| Compound | Space group | System | Theory | Remark | Result | lab value |
|---|---|---|---|---|---|---|
| Y2In12Sn10PTe23 | Imm2 | - | r2SCAN+rVV10 | - | D_calc 6.47 g/cm3; signed distance to the hull of all other phases (positive above) 62 meV atom⁻¹; cohesive energy Ec 3.27 eV atom⁻¹; density of states at the Fermi level 0.37 per eV per atom | - |
| Nb15VAl7SiC8 | P3m1 | - | r2SCAN meta-GGA | - | magnetic moment per atom 0.00 Bohr magnetons per atom | - |
| OsAs4 | P21/c | (100) surface | r2SCAN+rVV10 | - | surface energy 1.08 J/m² | - |
| Dy2Mn2O7 | Fd-3m | - | HSE06 hybrid DFT | 4f levels left out | computed energy band gap 2.68 eV | - |
| tetragonal Fe5Ga2Sb2 | P42/m, No. 84 | - | r2SCAN meta-GGA | - | V/N 15.9 Å³ per atom | - |
| monoclinic Cu2Al2Si5Se6S4 | C2, No. 5 | - | r2SCAN+rVV10 | - | magnetic moment per atom 0.00 Bohr magnetons per atom | - |
| Mg11Ni24VO36 | Cmmm | - | r2SCAN+U | - | bulk modulus K 197 GPa | - |
| MgTaN2 | I41/amd | - | RPA on RPBE's orbitals, for r2SCAN+rVV10's lowest face | - | E_surf (RPA) 1.43 J/m² | - |
| SrZnPbAs2 | R-3m | - | rev-vdW-DF2 | - | magnetic moment per atom 0.00 Bohr magnetons per atom | - |
| trigonal Al3BC3 | P-3c1, No. 165 | - | r2SCAN meta-GGA | - | D_calc 2.67 g/cm3; signed distance to the hull of all other phases (positive above) -34 meV atom⁻¹; cohesive energy Ec 5.91 eV atom⁻¹ | Al3BC3 (phase not stated): density 2.58 g/cm³ (ceramic) |
| hexagonal Ir3PtSb4 | P63/mmc, No. 194 | - | r2SCAN meta-GGA | - | bulk modulus K 167 GPa | - |
| tetragonal Cs5Cd3F11 | P4/mmm, No. 123 | - | r2SCAN+rVV10 | - | D_calc 5.35 g/cm3; signed distance to the hull of all other phases (positive above) 8 meV atom⁻¹; cohesive energy Ec 3.74 eV atom⁻¹ | - |
| hexagonal HfNi4Cu | P63mc, No. 186 | - | r2SCAN meta-GGA | - | enthalpy of formation -0.31 eV atom⁻¹ | - |
| orthorhombic Er2RhB6 | Pbam, No. 55 | element: Rh | r2SCAN meta-GGA | - | E_surf for the lowest-energy termination of the most easily formed face 2.06 J/m²; Rh fraction of the lowest-energy surface in top view 9 % | - |
| (100) monoclinic Ni3Ge2Si surface | P21/c, No. 14 | - | RPBE | on (100), next to Ni | activation barrier Ea for dissociating gaseous H2 on the surface, calculated with the RPBE functional 0.67 eV; RPBE transition-state energy for H2 dissociation 0.67 eV | - |
| cubic Ca6GeO8 | Fm-3m, No. 225 | - | r2SCAN meta-GGA | - | D_calc 3.53 g/cm3; signed distance to the hull of all other phases (positive above) 71 meV atom⁻¹; cohesive energy Ec 5.56 eV atom⁻¹ | - |
| Th2GeSe | I41/amd | (001) surface | r2SCAN+rVV10 | - | surface energy 1.03 J/m² | - |
| rhombohedral CaCd3Sb4O14 | R-3m, No. 166 | - | r2SCAN+rVV10 | - | enthalpy of formation -1.81 eV atom⁻¹ | - |
| Cs2(N3)I | I4/mmm | (102) surface | r2SCAN+rVV10 | - | surface energy 0.27 J/m² | - |
| trigonal TlBa6Ru2Nb3O18 | P-3m1, No. 164 | - | r2SCAN+rVV10 | - | D_calc 6.70 g/cm3; signed distance to the hull of all other phases (positive above) 54 meV atom⁻¹; cohesive energy Ec 6.06 eV atom⁻¹ | - |
| Zr5Al13Ge2 | Immm | - | r2SCAN meta-GGA | - | average energy of a set of vacancies 1.94 eV | - |
| TlBO3 | Pnma | - | r2SCAN+rVV10 | - | enthalpy of formation -1.71 eV atom⁻¹ | - |
| Ba2Mg2Zn2B3As4N3 | P321 | neutral N vacancy, N-rich | r2SCAN meta-GGA | - | formation energy 7.77 eV | - |
| KTa2W2N5 | P-6m2 | - | r2SCAN meta-GGA | - | dominant facet family's share of the equilibrium crystal shape (ECS) area 64 %; elongation of the Wulff shape 1; particle sphericity from the Wulff construction 0.73; E_form (5 nm NP) -0.727 eV atom⁻¹ | - |
| Na3As | P63cm | - | r2SCAN+rVV10 | - | V/N 24.4 Å³ per atom | Na3As (P63/mmc): volume 25.17 Å³/atom (diffraction) |
| tetragonal Ta16Ni47 | I4/mmm, No. 139 | no spin | r2SCAN meta-GGA | - | V/N 12.1 Å³ per atom | - |
| (221) orthorhombic HoErB8 surface | Cmmm, No. 65 | - | r2SCAN+rVV10 | - | WF 3.83 eV | - |
| Ba4Ti8As8O3 | P4/mmm | - | r2SCAN meta-GGA | - | bulk modulus K 74 GPa | - |
| orthorhombic HfCo3 | Cmcm, No. 63 | - | r2SCAN meta-GGA | - | V/N 13.0 Å³ per atom | - |
| rhombohedral silver indium sulfide (AgInS2) | R-3m, No. 166 | - | HSE06 hybrid DFT | - | computed minimum direct band gap 0.91 eV; bandgap calculated with spin–orbit coupling (SOC) 0.90 eV | AgInS2 (chalcopyrite, I-42d): band gap 1.9 eV; AgInS2 (tetragonal chalcopyrite-type): band gap 1.87 eV |
| α-titanium | P63/mmc, No. 194 | - | r2SCAN meta-GGA | - | G 54 GPa; Young modulus 140 GPa | shear modulus 44 GPa, Young's modulus 120 GPa (typical value) |
| triclinic Ba8Sr8Y8Al5Si3O37N3 | P1, No. 1 | - | HSE06 hybrid DFT | - | computed minimum direct band gap 4.16 eV; bandgap calculated with spin–orbit coupling (SOC) 4.16 eV | - |